We ran PBE on nitratine (sodium nitrate) and found that its mean atomic volume is 13 Å³ per atom. Measurements on it find a volume of 12.28 Å³/atom (diffraction).
We ran GFN1-xTB (tight binding) on Mo2S3Se (space group Pmn21) ((010)-plane biaxial strain: +3%) (remark: doubtful: it relaxed to a cell whose proportions differ from the given one's by over 8%) and found that its mean atomic volume is 19 Å³ per atom.
We ran LDA on VMoN2 (space group P-6m2) and found that its mean atomic volume is 9 Å³ per atom.
When lutetium tantalum oxide (LuTa3O9) (space group P21/m) ((100)-plane biaxial strain: -2.25%) is calculated with r2SCAN, the mean atomic volume is 12 Å³ per atom.
We ran SevenNet-l3i5+D3(BJ) (machine-learned potential) on SnSSe (space group P2/m) and found that its mean atomic volume is 25 Å³ per atom.
We ran CHGNet 0.3.0 (machine-learned potential) on aluminum zirconium niobium oxide (AlZr2NbO8) (space group I-4) (-3% [001] uniaxial strain) and found that its mean atomic volume is 11 Å³ per atom.
When indium aluminum gallium oxide (InAl2GaO6) (space group R3) ((0001)-plane biaxial strain: +3%) is calculated with PBE, the mean atomic volume is 10 Å³ per atom.
We ran PET-MAD-S 1.6 (machine-learned potential) on Cd5Se2Te3 (space group R3m) and found that its mean atomic volume is 33 Å³ per atom.
We ran PBE on praseodymium cobalt gallium silicide (PrCo6GaSi5) (space group P6mm) and found that its mean atomic volume is 13 Å³ per atom.
We ran MACE-MPA-0 (machine-learned potential) on pyrochlore bismuth stannate (space group Fd-3m) (-1% [001] uniaxial strain) and found that its mean atomic volume is 14 Å³ per atom.
When La2LuAl3O9 (space group Cmmm) is calculated with PET-OMat-S+D3(BJ) (machine-learned potential), the mean atomic volume is 10 Å³ per atom.
When β-lithium sulfate (space group P21/c) is calculated with PBE, the mean atomic volume is 12 Å³ per atom. Experiment gives it a volume of 11.70 Å³/atom (diffraction).